* TiTaNbN$_3$ (I4mm, No. 107): SevenNet-l3i5 (machine-learned potential) bulk modulus 308 GPa
* Ti5Si3 (P63/mcm): WC (remark: doubtful: it includes the strain energy of another functional's geometry) energy of formation -0.81 eV per atom [measured: formation enthalpy = -577.8 kJ/mol, or -0.7486 eV/atom (hexagonal)]
* θ-TaN, [1$\bar{1}$00] axis strained uniaxially by +2.4%: DFT (PBEsol) lattice constant a 2.975 Å, lattice constant c 2.864 Å, density 14.98 g/cm³, mean distance to the nearest neighbour 2.218 Å, shortest distance from Ta to its first shell of neighbours 2.218 Å, longest distance from Ta to its first shell of neighbours 2.243 Å [measured: unstrained TaN (P-6m2): a = 2.938, c = 2.883 Å (diffraction); unstrained TaN (phase not stated): density = 14.4 g/cm³]
* Ta$_3$NbC$_3$Si (Immm, No. 71): r2SCAN meta-GGA energy of formation -0.24 eV per atom
* Si5C3Ge2 (R3m): DFT (PBEsol) volume 13.5 Å³ per atom
* Al$_3$B$_5$N$_8$ (Cm, No. 8), [100] axis strained uniaxially by +1%: DFT (PBEsol) volume 7.6 Å³ per atom
* wurtzite AlN (P6$_3$mc, No. 186): GW (G0W0@PBE) calculated smallest direct gap 5.800 eV [measured: band gap = 6.28 eV (wurtzite, 300 K)]
* cubic AlSb: optB86b-vdW Poisson's ratio (Hill average) 0.268, Vickers hardness (empirical estimate) 4.286 GPa, longitudinal speed of sound in a polycrystal 4.651 km/s, transverse speed of sound in a polycrystal 2.617 km/s, elastic Debye temperature 279.6 K [measured: Poisson's ratio = 0.268 (isotropic average of measured elastic constants), Knoop hardness = 4 GPa, longitudinal speed of sound = 4.85 km/s (298 K), transverse speed of sound = 2.84 km/s, Debye temperature = 292 K (zincblende, 300 K)]
* Mg$_2$SnZnO$_4$ (I4mm, No. 107), under 6 GPa: r2SCAN meta-GGA mean electron mass 0.35 electron masses
* CaZnSeTe (P3m1, No. 156): DFT (PBEsol) (remark: without LO-TO splitting) top optical phonon 236 cm⁻¹
* Y$_2$STe$_2$ (P$\bar{6}$m2, No. 187): MACE-MPA-0 (machine-learned potential) shear modulus (Hill average) 15.84 GPa, Young's modulus (Hill average) 42.48 GPa, elastic constant C11 72.39 GPa, elastic constant C12 47.40 GPa, elastic constant C13 10.18 GPa, elastic constant C33 120.8 GPa
* rock-salt SnTe (Fm$\bar{3}$m, No. 225): DFT (PBEsol) density 6.621 g/cm³, mean distance to the nearest neighbour 3.138 Å, lattice constant a 6.275 Å, mean distance from the Te site to its 6 nearest neighbours 3.138 Å [measured: density = 6.451 g/cm³ (cubic, single crystal, 250 K), a = 6.313 Å (300 K)]